Within r2SCAN+rVV10, SrZrAs₂ (R3m) is found to have an average QTAIM charge of Sr of 1.38 e, an average QTAIM charge of Zr of 1.83 e and an average QTAIM charge of As of -1.60 e. C12H12N2O4 (Cc) was studied in r2SCAN+rVV10, where its H–O nearest-neighbor distance equals 0.98 Å, its H–N nearest-neighbor distance equals 1.04 Å, its C–H nearest-neighbor distance equals 1.08 Å, its C–O nearest-neighbor distance equals 1.22 Å, its smallest carbon–carbon separation d_min equals 1.35 Å and its C–N nearest-neighbor distance equals 1.37 Å. Within hybrid DFT (HSE06), (C₄H₈O₂S₂)(C₄H₆O₄) (P1̄) is found to have a calculated min. direct gap of 6.09 eV and a calculated energy gap including spin-orbit interaction of 6.04 eV. Within DFT (r2SCAN), antiperovskite Ti₃TlN is found to have a 3d-projected local density of states at the Fermi level per eV per titanium atom of 0.65, a 6s-projected local density of states at the Fermi level per eV per thallium atom of 0.003, a 6p-projected local density of states at the Fermi level per eV per thallium atom of 0.048 and a 2p-projected local density of states at the Fermi level per eV per nitrogen atom of 0.047. TiMoS3 (P21/m) was studied in DFT (r2SCAN) (remark: metallic, and in good metals electrons carry most of the heat), where its B/G equals 1.49, its longitudinal sound velocity equals 6.18 km s⁻¹, its transverse acoustic velocity equals 3.68 km s⁻¹, its average elastic wave velocity vm equals 4.07 km s⁻¹, its Debye temp. equals 472 K and its κL,min equals 1.1 W/m·K. C₅H₆N₄O (P2₁) was studied in hybrid DFT (HSE06), where its calculated min. direct gap equals 3.26 eV and its calculated energy gap including spin-orbit interaction equals 3.17 eV. Within DFT (r2SCAN), Pd₅Pt₂Zn (Pbam) is found to have a ρλ product along the least favorable axis of 10.3 ×10⁻¹⁶ Ω m². Within DFT (r2SCAN), ZrMoZn₄ (F4̄3m) is found to have a small-sphere absorption in water over the 400–700 nm range of 10 μm²/μm³ and a small-sphere absorption in water over the 700–1350 nm range of 4.7 μm²/μm³. Rh2O3(II)-type Fe₂O₃ (Pbcn) was studied in r2SCAN+U shifted to the HSE06 gap, where its zero-frequency electronic refractive index equals 2.42, its electronic part of the relative permittivity (εel) equals 5.86, its refractive index n (λ = 589 nm) equals 2.59, its zero-frequency electronic birefringence Δn(0) equals 0.110, its Δn(589 nm) equals 0.146 and its V-number equals 10. When Fe2O3 (R-3c) is measured, the electronic permittivity is 7 (single crystal, in the basal plane, infrared reflectivity). When Fe2O3 (haematite, R-3c) is measured, the refractive index is 3 (at 589 nm, mean value). When Fe2O3 (hematite, R-3c) is measured, the size of the birefringence is 0.28 (at 589 nm, uniaxial negative). Sc5RuAg4 (P4/mmm) was studied in DFT (r2SCAN) (remark: metallic, and in good metals electrons carry most of the heat), where its B/G equals 2.56, its longitudinal sound velocity equals 4.77 km s⁻¹, its transverse acoustic velocity equals 2.42 km s⁻¹, its average elastic wave velocity vm equals 2.71 km s⁻¹, its Debye temp. equals 302 K and its κL,min equals 0.75 W/m·K. Li₁₂Mg₃Si₄ (I4̄3d) was studied in DFT (r2SCAN), where its small-sphere absorption in water over the 400–700 nm range equals 13 μm²/μm³ and its small-sphere absorption in water over the 700–1350 nm range equals 5.0 μm²/μm³. RbPuTiBr6 (Cc) was studied in r2SCAN+U+rVV10, where its density of states effective mass for electrons equals 14 m₀, its Nc at 300 K equals 1.3e+21 cm⁻³, its E(next same-spin CB) − E(lowest CB) equals 0.00 eV, its ΔE from CBM to opposite-spin CBM equals 1.72 eV, its effective mass of holes equals 22 m₀ and its density of states effective mass of holes equals 9.2 m₀.